Relaxed structures from a DFT study of C on F's site in CaF2 (Fm-3m)

They can include metastable forms and reference structures, such as a clean host or a free molecule. Learned potentials proposed many of the starting structures, and made any amorphous part.

A periodic cell (CCa20F39, charge +4, atomic moments summing to 0.7 μB), relaxed in r2SCAN with forces of up to 0.11 eV/Å left:
60
Lattice="-2.7192 5.4383 8.1575 8.1575 5.4383 2.7192 -8.1575 5.4383 -2.7192" pbc="T T T"
F -6.615 6.828 -1.595
Ca -2.641 2.605 0.038
Ca -5.562 5.309 -0.041
Ca -2.615 8.278 0.148
Ca -0.019 10.755 0.08
Ca -0.058 5.5 0.167
F -4.104 6.754 0.996
F -4.087 4.061 1.188
F -6.858 6.677 1.263
F -1.39 4.031 1.359
F 4.134 6.796 1.394
F 1.303 9.436 1.382
F -4.074 9.497 1.443
F 4.103 4.075 1.504
F -1.387 6.819 1.484
F -6.812 9.35 1.504
F -1.34 9.526 1.476
F 1.377 6.792 1.554
F 1.215 4.224 1.654
Ca -5.377 7.943 2.542
Ca -2.804 5.384 2.598
Ca -0.076 2.58 2.713
Ca -0.039 8.149 2.836
Ca -2.752 10.857 2.774
Ca 2.761 5.487 2.907
F -1.555 3.882 3.919
F -4.11 6.725 3.958
F -6.752 10.832 3.995
F 6.836 6.705 4.086
F -4.258 9.394 4.078
F -1.435 9.492 4.145
F 1.328 9.482 4.128
F -9.338 9.655 4.058
F -1.464 6.738 4.152
F 4.122 6.819 4.156
F -4.321 12.195 4.156
F -1.465 12.176 4.153
F 1.329 6.73 4.387
Ca -0.243 5.158 4.983
Ca -2.809 8.143 5.326
Ca 2.834 8.293 5.345
Ca -0.06 10.879 5.47
F -6.701 12.419 5.486
Ca -2.806 13.546 5.466
Ca -5.034 10.665 5.675
F -6.84 9.698 6.53
F -0.102 6.973 6.67
F -3.826 6.709 6.761
F -1.451 9.498 6.843
F 4.039 9.513 6.789
F 1.318 12.382 6.78
C 1.186 6.697 6.917
F -3.965 9.353 6.934
F 1.313 9.412 6.877
F -4.201 12.225 6.948
F -1.456 12.246 6.902
Ca 2.765 10.88 8.17
Ca -0.086 13.487 8.271
Ca -0.212 8.694 8.422
F 4.123 9.486 9.554
